Relaxed structures from a DFT study of wurtzite CdS (P63mc) with In on 2.78% of the Cd sites (5.5×10²⁰ cm⁻³); periodic array of neutral dopants, at the undoped r2SCAN+rVV10 lattice

They can include metastable forms, forms that only their symmetry keeps from distorting, and reference structures, such as a clean host or a free molecule. Many lattices were held, and may come from another functional.

A doped cell (35 Cd, 1 In and 36 S atoms), relaxed in r2SCAN on the undoped crystal's lattice:
72
Lattice="6.2154 10.7654 0 -6.2154 10.7654 0 0 0 13.4722" pbc="T T T"
Cd -2.071 13.157 -0.001
S 0 2.391 2.537
S -2.072 5.981 2.538
S 2.073 5.981 2.539
S -4.143 9.567 2.538
S 0.001 9.569 2.527
S 4.144 9.568 2.538
S -2.071 13.157 2.539
S 2.072 13.157 2.538
S 0.001 16.745 2.532
Cd 0 4.787 3.333
Cd -4.141 11.958 3.331
Cd 4.141 11.959 3.335
Cd -2.065 8.375 3.355
Cd 2.068 8.375 3.355
Cd 0.001 11.955 3.355
Cd -2.068 15.552 3.355
Cd 2.07 15.551 3.355
Cd 0.001 19.133 3.354
S 0 4.757 5.913
S -2.064 8.376 5.896
S 2.066 8.375 5.896
S -4.167 11.974 5.913
S 0 11.953 5.896
S 4.167 11.974 5.915
S -2.07 15.55 5.895
S 2.074 15.548 5.895
S 0.002 19.136 5.894
In -0.001 2.393 6.735
Cd -2.101 5.997 6.746
Cd 2.101 5.995 6.745
Cd -4.143 9.534 6.745
Cd 4.146 9.533 6.742
Cd 0.001 9.568 6.749
Cd -2.042 13.175 6.743
Cd 2.042 13.173 6.745
Cd 0.003 16.744 6.732
S 0 2.392 9.244
S -2.076 5.979 9.273
S 2.077 5.98 9.272
S -4.146 9.564 9.272
S 0 9.569 9.278
S 4.147 9.565 9.271
S -2.071 13.162 9.271
S 2.07 13.162 9.272
S 0 16.745 9.267
Cd 0.002 4.817 10.114
Cd -2.07 8.373 10.11
Cd 2.071 8.374 10.109
Cd -4.113 11.943 10.113
Cd 4.114 11.944 10.11
Cd -0.001 11.96 10.109
Cd -2.065 15.554 10.115
Cd 2.066 15.554 10.115
Cd 0 19.13 10.113
S 0.001 4.782 12.64
S -2.072 8.373 12.642
S 2.074 8.372 12.641
S -4.146 11.963 12.639
S 0 11.963 12.641
S 4.146 11.962 12.637
S -2.072 15.549 12.645
S 2.073 15.549 12.645
S 0 19.138 12.644
Cd -0.001 2.392 13.466
Cd -2.073 5.982 13.47
Cd 2.074 5.982 13.47
Cd -4.143 9.568 13.469
Cd 0.001 9.57 13.463
Cd 4.145 9.568 13.47
Cd 2.071 13.158 13.469
Cd 0 16.746 13.469
